Q: What does r2SCAN+D3(BJ)-ATM give for the calcium scandium titanium oxide CaSc2TiO6 [R3]?
A: The theoretical lowest direct bandgap is 3.953 eV.

Q: What does TPSS give for intermetallic Sc2NbZn [P4/mmm]?
A: The near-Fermi-level density of states (DOS, window half-width ≈ 0.2 eV) is 0.859 states/eV per atom and the average vF is 3.007 10⁵ m/s.

Q: What does r2SCAN meta-GGA give for Y2AuGe [Amm2] (on the lattice of Y2PdGe) (remark: without LO-TO splitting)?
A: The maximum zone-center phonon frequency (no LO-TO splitting) is 201 1/cm.

Q: What does r2SCAN meta-GGA give for intermetallic Y3Ru2Cd [P4/mmm] (constrained to the Y3Ru2In lattice)?
A: The near-Fermi-level density of states (DOS, window half-width ≈ 0.2 eV) is 0.633 states/eV per atom, the orientationally averaged unscreened plasma frequency is 4.916 eV, the bare in-plane plasma frequency ωp,ab is 4.984 eV, the c-axis Drude plasma frequency is 4.778 eV, the ⟨ρλ⟩ (orientational average) is 12.24 10⁻¹⁶ Ω m² and the ab-plane ρ × λ is 11.67 10⁻¹⁶ Ω m².

Task: estimate the SCAN result for LuTa2Ge2 [I4/mmm] (remark: doubtful: it includes the strain energy of another functional's geometry).
Answer: ΔEf -0.54 eV per atom

Task: estimate the GGA-PBEsol result for intermetallic CoNi5 [P4/mmm] (+0.8% [110] uniaxial strain).
Answer: cell volume per atom 10.4 Å^3/atom

Task: estimate the r2SCAN meta-GGA result for Zr3GeO8 [I-42m] (under biaxial strain of +2% in the (110) plane).
Answer: cell volume per atom 11.3 Å^3/atom
As measured, unstrained Zr3GeO8 (I-42m) has a volume of 10.91 Å³/atom (diffraction).

Task: estimate the PET-OMAD-S (machine-learned potential) result for CuSi2P3 [Imm2].
Answer: VRH shear modulus G 50.16 GPa, modulus of elasticity (Hill average) 129.2 GPa, ν_VRH 0.288, isotropic aggregate VP 7.115 km s⁻¹, speed of sound (shear waves, polycrystal) 3.882 km s⁻¹ and ΘD (elastic) 494.8 K

Task: estimate the r2SCAN+SOC result for Sc2CdIn [Fm-3m].
Answer: near-Fermi-level density of states (DOS, window half-width ≈ 0.2 eV) 0.809 states/eV per atom and average vF 2.705 10⁵ m/s

Q: What does vdW-DF-cx give for BN [P-6m2] (+0.5% [0001] uniaxial strain)?
A: The softest optical mode frequency at q = 0 (negative if unstable) is 63.24 1/cm.

Q: What does AFQMC give for LiClF4 [I-4]?
A: The energy of cohesion is 2.373 eV per atom.

Task: estimate the GGA-PBEsol result for intermetallic HfTiNbAu [P4mm].
Answer: ΘD (elastic) 258.0 K

Task: estimate the HSE12s result for the cobalt gallium germanide Co4Ga3Ge [P4/mmm] (+1% [110] uniaxial strain).
Answer: magnetic moment per atom 0.96 μB per atom

Q: What does AM05 give for intermetallic Mo2IrRh [Pmm2]?
A: The theoretical E_gap is 0.00 eV.

Q: What does HISS give for FrYSe2 [R-3m]?
A: The cell volume per atom is 33.1 Å^3/atom.

Task: estimate the r2SCAN meta-GGA result for InB3N4 [P-43m] (at 6 GPa).
Answer: theoretical E_gap 3.90 eV

Q: What does rVV10 give for the indium titanium hydride In2TiH6 [C2/m]?
A: The cell volume per atom is 11.1 Å^3/atom.

Task: estimate the B1WC result for In2Al2AsBi3 [P3m1] (remark: doubtful: the run may have ended in a false, metastable or unconverged electronic or spin state).
Answer: theoretical lowest direct bandgap 0.348 eV

Q: What does HISS give for CdCN2 [R-3m] (-1.5% uniaxial strain along [11-20])?
A: The theoretical E_gap is 4.18 eV.

Q: What does DFT-LDA give for Te2Se [P63mc] (at 3 GPa)?
A: The cell volume per atom is 27.3 Å^3/atom.

Q: What does DD-RSH-CAM give for the barium lead titanium oxide BaPbTi2O6 [Pmm2]?
A: The theoretical E_gap is 4.19 eV.

Q: What does GGA-PBEsol give for TiGeO4 [Cmmm] (-0.75% [001] uniaxial strain)?
A: The strain energy is 0.790 meV/atom and the tension-positive uniaxial stress is -3.183 GPa.

Task: estimate the r2SCAN meta-GGA result for HfSiC2 [P6_3mc] (at 2.5 GPa).
Answer: cell volume per atom 12.9 Å^3/atom

Q: What does DD-r2SCANH give for the barium strontium hafnium oxide BaSrHf3O8 [Cm]?
A: The theoretical lowest direct bandgap is 7.289 eV.

Task: estimate the r2SCAN meta-GGA result for pyrochlore V2Lu2O7 (-1.2% [110] uniaxial strain).
Answer: magnetic moment per atom 0.18 μB per atom
As measured, V2Lu2O7 (Fd-3m) has a net moment of 0.176 μB/atom (at 5 K, by magnetisation measurements, on a polycrystal).

Q: What does HSE06 hybrid DFT give for SrSnSe2 [Cm]?
A: The electron band mass is 0.21 m₀.

Task: estimate the r2SCAN meta-GGA result for the lithium lanthanum aluminum oxide Li2LaAlO4 [I-42m] (+2.4% biaxial (110) strain at constant perpendicular cell length).
Answer: strain energy 10.04 meV/atom and mean in-plane stress (negative in compression) 5.603 GPa

Task: estimate the HSE06 hybrid DFT result for MnSiO3 [R-3] (under biaxial strain of +0.8% in the (0001) plane).
Answer: out-of-plane strain normal to (0001) -0.510 %

Task: estimate the GGA-PBEsol result for intermetallic TaPtCoAl [P4mm].
Answer: c13 172.4 GPa, c33 344.8 GPa, c44 140.2 GPa, orientationally averaged unscreened plasma frequency 4.499 eV, bare in-plane plasma frequency ωp,ab 4.707 eV and c-axis Drude plasma frequency 4.050 eV

Q: What does DFT-LDA give for Zn5S3Te2 [C2] (ε = +3% along [010], all other strain components zero)?
A: The theoretical E_gap is 1.06 eV.

Q: What does HSE06 hybrid DFT give for the silver thallium selenide AgTlSe [Pnma]?
A: The theoretical lowest direct bandgap is 1.212 eV.

Task: estimate the r2SCAN meta-GGA result for Al2In3NAs4 [Cm].
Answer: ΔEf -0.41 eV per atom